Calculated properties

- CaLaCu [Cmcm]: BEEF-vdW atomic volume 31.3 Å³ per atom
- KAuTe [P6_3/mmc]: PBEsol+D3(BJ) atomic volume 28.2 Å³ per atom; vs expt.: volume = 30.36 Å³/atom (diffraction)
- γ-InSe, -1% biaxial strain parallel to (0001): r2SCAN+D3(BJ) atomic volume 29.2 Å³ per atom
- K4SiGeSb4 [I222]: HSE06 hybrid DFT atomic volume 37.0 Å³ per atom
- CaSrGaSi [Amm2]: r2SCAN meta-GGA atomic volume 27.3 Å³ per atom
- PdNiGe [P4/nmm], -1% [001] uniaxial strain: r2SCAN meta-GGA atomic volume 13.5 Å³ per atom
- Ge3C4 [R3m]: r2SCAN meta-GGA atomic volume 11.9 Å³ per atom
- antiperovskite Sr3SnO [Pm-3m]: DFT-LDA atomic volume 25.4 Å³ per atom
- KNaRbIrH6 [F-43m]: DFT-LDA atomic volume 13.6 Å³ per atom
- Cu5Sn [P2/m]: r2SCAN meta-GGA atomic volume 13.1 Å³ per atom
- Ti3Ni [P4/mmm]: rMS-RPBEl atomic volume 15.3 Å³ per atom
- CaPdAgZn [R3m]: PET-MAD-S 1.6 (machine-learned potential) atomic volume 20.7 Å³ per atom